First-principles data

With GGA-PBEsol, we obtain for Co1 Mn4 Ni4 Pt1 [No. 83] (remark: not the ground state) a longitudinal sound velocity v_l (polycrystalline) of 5.467 km/s, a transverse sound velocity v_t of the polycrystalline aggregate of 3.017 km/s and a θ_D^el of 441.8 K.
Calculations on α-PbO2 (-0.8% uniaxial strain along [001]) with GGA-PBEsol yield a total energy per atom referenced to zero strain of 0.398 meV/atom and a uniaxial normal stress (compression negative) of -0.978 GPa.
Calculations on W2Re2S3Te5 [P3m1] with r2SCAN+rVV10 (remark: doubtful) yield a mean atomic volume of 22.6 Å3/atom.
With GGA-PBEsol, we obtain for Co1 Pt1 Ru1 V1 [No. 47] a mean atomic volume of 12.7 Å3/atom.
With GGA-PBEsol, we obtain for Ba3 La1 Zn4 [No. 123] a mean atomic volume of 29.9 Å3/atom.
With PET-OMat-S (machine-learned potential), we obtain for Pb3 S2 Te1 [No. 15] a compression modulus of 44 GPa.
With GGA-PBEsol, we obtain for La1 Mn1 P2 Ru1 [No. 5] a formation enthalpy of -1.04 eV per atom.
With PET-OMat-S (machine-learned potential), we obtain for Ba2 Fe1 Mo1 O6 [No. 123] a mean atomic volume of 13.7 Å3/atom. In the lab, Ba2 Fe1 Mo1 O6 (Fm-3m) shows a volume of 13.13 Å³/atom (diffraction).